{"compound": "ordered InTe₀.₂₅Se₀.₅S₀.₂₅", "space_group": "Fmm2, orthorhombic", "system": "under biaxial strain of -3% in the (001) plane", "method": "r²SCAN", "volume [Å³/atom]": 28.1}
{"compound": "Cr3NiAs4", "space_group": "P-3m1", "method": "GGA-PBEsol", "volume [Å³/atom]": 14.8}
{"compound": "TaMn", "space_group": "Cmmm", "method": "GGA-PBE", "volume [Å³/atom]": 14.7}
{"compound": "ordered Sn₀.₅Ge₀.₅Se", "space_group": "R3̄m, rhombohedral", "system": "under biaxial strain of -0.5% in the (0001) plane", "method": "PET-OMAD-S (machine-learned potential)", "volume [Å³/atom]": 23.6}
{"compound": "NaTaO₃", "space_group": "R3c, rhombohedral", "experiment": "NaTaO3 (Pnma): volume = 12.54 Å³/atom (diffraction)", "method": "MACE-MPA-0+D3(BJ) (machine-learned potential)", "volume [Å³/atom]": 12.0}
{"compound": "AgGaO₂", "space_group": "R3m, rhombohedral", "experiment": "AgGaO2 (Pna21): volume = 13.59 Å³/atom (293 K, diffraction)", "method": "rev-vdW-DF2", "volume [Å³/atom]": 13.6}
{"compound": "Sr₂TiVO₆", "space_group": "P4/mmm, tetragonal", "system": "under biaxial strain of +1.6% in the (100) plane", "method": "GGA-PBE", "volume [Å³/atom]": 12.2}
{"compound": "CoWP", "space_group": "Pnma", "method": "r²SCAN", "volume [Å³/atom]": 12.0}